- ordered Ge₀.₂₅Si₀.₇₅ (#63), ε_biax = -2.25% in the (001) plane: PBEsol volume 19.9 Å3/atom
- RuCo₂Al₃ (#123): r2SCAN resistivity ρ at 300 K 6.4 μΩ cm
- NaAgHgGeSSe₃ (#1), ε_biax = +1% in the (010) plane: HSE06 volume 27.0 Å3/atom
- Rb2PdCd2Cl8 (C2/m): r2SCAN calculated band gap 2.12 eV
- zinc-blende AlAs: GW (G₀W₀@r²SCAN) calculated minimum direct band gap 3.247 eV; vs expt.: smallest direct gap 2.95 eV (cubic)
- MnHfO₃ (#148): vdW-DF2 (remark: doubtful) me* 3.28 m0
- Sn₂PtS₃Se₃ (#156): r²SCAN+D3(BJ) minimum optical phonon frequency ω_min at the Γ point (imaginary modes negative) 20.46 1/cm
- HfNbZn2 (Fm-3m): r2SCAN ΔHf -0.06 eV/atom
- Cd₄MgZnSe₅Te (#8): PBEsol longitudinal sound velocity vl (polycrystalline) 3.665 km s⁻¹, transverse sound velocity vt of the polycrystalline aggregate 1.722 km s⁻¹, elastic Debye temperature θD 190.5 K
- Y₄CS₂ (#65): SevenNet-l3i5 (machine-learned potential) volume 23.5 Å3/atom
- Ta₂RuRh (#225): SCAN volume 15.6 Å3/atom
- SnO (P213): rMS-RPBEl volume 18.7 Å3/atom; vs expt.: SnO (P4/nmm): volume 18.13 Å³/atom (296 K, diffraction)
- Cd₆S₅Se (#21): PBEsol (remark: doubtful) mean clamped-ion dielectric constant 6.682, κl,avg (300 K) 9.306 W m⁻¹ K⁻¹, isotopically pure lattice thermal conductivity κ_pure at 300 K, averaged over x, y and z 9.563 W m⁻¹ K⁻¹, mean long-wavelength refractive index 2.585
- LiYPtSn (#216): MS2 ΔHf -0.97 eV/atom
- Al3GaP3As (Pmm2): r2SCAN volume 21.0 Å3/atom
- Sc₂Li (#11): r2SCAN volume 22.6 Å3/atom
- TiAgB (Cmcm): r2SCAN minimum optical phonon frequency ω_min at the Γ point (imaginary modes negative) 142.6 1/cm
- YCd₂SbO₆ (#146): PBEsol (remark: without LO-TO splitting) highest optical phonon frequency at Γ 687 1/cm
- Cu₂InAlO₄ (#12): PBEsol bulk modulus B 154 GPa
- Au6TeO6 (R-3): r2SCAN mean density of states in a window of roughly ±0.4 eV centred on EF 0.227 states/eV per atom
- fluorite-type SrCl2 (Fm-3m), +1.2% biaxial strain in the (111) plane: HSE06 calculated minimum direct band gap 6.780 eV; vs expt.: unstrained SrCl2 (Fm-3m): band gap 7.5 eV (Cl K and L2)
- RbAgTl2BrCl3 (Pm): LAK (remark: doubtful) hole eff. mass (directional harmonic avg.) 1.954 m0
- Ruddlesden–Popper K₂SrTa₂O₇: PET-OMAD-S (machine-learned potential) volume 14.3 Å3/atom; vs expt.: volume 14.42 Å³/atom (diffraction)
- LiLa₂CuO₂S₂ (#115), +1.6% biaxial strain parallel to (100), zero out-of-plane strain: PBEsol (remark: without LO-TO splitting) highest optical phonon frequency at Γ 471 1/cm
- InGa₃Al₂N₆ (#115): PBEsol me* 0.20 m0
- In₃SbSe₂ (#71), 0.5 GPa: LDA mean density of states in a window of roughly ±0.2 eV centred on EF 0.286 states/eV per atom
- TlCu₂InCl₆ (#148), 1 GPa: vdW-DF-cx (remark: doubtful: it relaxed to a cell whose proportions differ from the given one's by over 8%) volume 25.4 Å3/atom
- RuSn₂ (#140), ε_biax = +0.8% in the (100) plane: PET-OMat-S (machine-learned potential) strain energy per atom 1.754 meV per atom, direction-averaged in-plane stress σip (positive for tension) 1.683 GPa
- BiSb7 (R3m): LDA bulk modulus B 44 GPa
- MoWIrCu (#22): HSE06 calculated band gap 0.00 eV
- Nb2Pd (I4/mcm): r²SCAN+D3(BJ)-ATM (remark: doubtful: the average over energy may be far from the value at the Fermi level itself, and can even change the other way) mean density of states in a window of roughly ±0.2 eV centred on EF 1.032 states/eV per atom
- Cd₄HgSeTe₄ (#82), -2.4% [110] uniaxial strain: r2SCAN calculated band gap 0.71 eV